Simulation summary

cubic Cu2ErMg (Fm-3m)
functional: PBEsol+U+SOC
remark: not the ground state
electronic DOS in a window of about ±0.2 eV centered on the Fermi energy: 0.718 states/eV per atom
highest spin moment of any atom: 2.901 μB
highest atom-resolved orbital moment mL in absolute value: 4.451 μB

tetragonal Pd2PtV3 (P4/mmm), +1.6% uniaxial strain parallel to [110]
functional: LDA
electronic DOS in a window of about ±0.2 eV centered on the Fermi energy: 0.898 states/eV per atom

tetragonal Al3MoTi4 (P4/mmm), fixed Ti4MoRu3 cell
functional: r2SCAN
electronic DOS in a window of about ±0.2 eV centered on the Fermi energy: 0.808 states/eV per atom

tetragonal MgNiSc2 (P4/mmm)
functional: HSEsol
electronic DOS in a window of about ±0.2 eV centered on the Fermi energy: 0.499 states/eV per atom
Fermi-surface average of vF: 6.574 10⁵ m/s

cubic Ir3Ru (Pm-3m), fixed ZrIr3 cell
functional: PBEsol
electronic DOS in a window of about ±0.2 eV centered on the Fermi energy: 1.098 states/eV per atom
Fermi-surface average of vF: 5.877 10⁵ m/s

B2 LaP
functional: HSE06
electronic DOS in a window of about ±0.2 eV centered on the Fermi energy: 0.180 states/eV per atom
Fermi-surface average of vF: 5.109 10⁵ m/s

orthorhombic Ni5V (Cmmm), -3% uniaxial strain parallel to [001]
functional: AM05
electronic DOS in a window of about ±0.2 eV centered on the Fermi energy: 1.107 states/eV per atom

gray As (R-3m), pressure: 1 GPa
functional: PBEsol+D3(BJ)
electronic DOS in a window of about ±0.2 eV centered on the Fermi energy: 0.082 states/eV per atom

monoclinic Au4K4PbSn (C2)
functional: HSE06
electronic DOS in a window of about ±0.2 eV centered on the Fermi energy: 0.204 states/eV per atom

MoPt2 (Immm), at 8 GPa
functional: HSE12s
electronic DOS in a window of about ±0.2 eV centered on the Fermi energy: 0.481 states/eV per atom
Fermi-surface average of vF: 6.568 10⁵ m/s

orthorhombic AlB4Mn3 (Pmmm)
functional: TM
electronic DOS in a window of about ±0.2 eV centered on the Fermi energy: 0.351 states/eV per atom
spin polarization near EF: 14.42 %
highest spin moment of any atom: 1.735 μB

Tl2NbBr2I4 (I4/mmm), on the lattice of Cs2NbBr2I4
functional: vdW-DF3-opt2
electronic DOS in a window of about ±0.2 eV centered on the Fermi energy: 0.987 states/eV per atom

hexagonal IrSb (P63/mmc)
functional: HSE06
electronic DOS in a window of about ±0.2 eV centered on the Fermi energy: 0.362 states/eV per atom
Fermi-surface average of vF: 10.13 10⁵ m/s

monoclinic Hf2PdSi2 (C2/m)
functional: PBEsol
electronic DOS in a window of about ±0.2 eV centered on the Fermi energy: 0.401 states/eV per atom
Hill shear modulus: 85.71 GPa
VRH Young's modulus: 220.8 GPa
ν_VRH: 0.288
longitudinal wave velocity of the polycrystalline aggregate: 5.215 km/s
S-wave velocity of the polycrystalline material: 2.846 km/s

cubic MnMoTa2 (Fm-3m)
functional: rSCAN
electronic DOS in a window of about ±0.2 eV centered on the Fermi energy: 0.703 states/eV per atom
Fermi-surface average of vF: 4.547 10⁵ m/s

rhombohedral Rh3Tl4 (R-3m)
functional: mBEEF
electronic DOS in a window of about ±0.2 eV centered on the Fermi energy: 0.681 states/eV per atom

hexagonal Mn3Sn (P63/mmc)
functional: HSE06
electronic DOS in a window of about ±0.2 eV centered on the Fermi energy: 0.408 states/eV per atom
spin polarization near EF: -29.23 %
highest spin moment of any atom: 3.581 μB
experimental value: ordered moment 3 μB (for Mn, by neutron diffraction)

LaZnGa3 (I-4m2), +5.4% shear strain between [100] and [001]
functional: PBEsol
electronic DOS in a window of about ±0.2 eV centered on the Fermi energy: 0.257 states/eV per atom
E_strain: 5.204 meV atom⁻¹
shear stress τ: 2.184 GPa

tetragonal Ag2CoCu (P4/mmm), fixed CoPt2Cu cell
functional: PBEsol
electronic DOS in a window of about ±0.2 eV centered on the Fermi energy: 0.903 states/eV per atom
spin polarization near EF: -71.85 %
Hill shear modulus: 58.24 GPa
VRH Young's modulus: 158.8 GPa
elastic tensor component C11: 265.2 GPa
elastic tensor component C12: 134.8 GPa

monoclinic AgCuGa2W4 (Pm), biaxially strained by +1.5% in the (001) plane
functional: r2SCAN
electronic DOS in a window of about ±0.2 eV centered on the Fermi energy: 0.397 states/eV per atom
E_strain: 6.278 meV atom⁻¹
average in-plane normal stress (+ tensile, − compressive): 4.259 GPa

orthorhombic Ir4LiMgSn4 (Pmm2), +1.5% biaxial strain parallel to (001), zero out-of-plane strain
functional: r2SCAN
electronic DOS in a window of about ±0.2 eV centered on the Fermi energy: 0.412 states/eV per atom
average in-plane normal stress (+ tensile, − compressive): 4.264 GPa

hexagonal CTaTi2 (P63/mmc), pressure: 10 GPa
functional: PBEsol
electronic DOS in a window of about ±0.2 eV centered on the Fermi energy: 0.860 states/eV per atom

orthorhombic As3In4N (Pmm2), +1.5% biaxial strain parallel to (001), zero out-of-plane strain
functional: AM05
electronic DOS in a window of about ±0.2 eV centered on the Fermi energy: 0.040 states/eV per atom

monoclinic AgCu6Ni (P2/m), pressure: 7.5 GPa
functional: HSE06
electronic DOS in a window of about ±0.2 eV centered on the Fermi energy: 0.231 states/eV per atom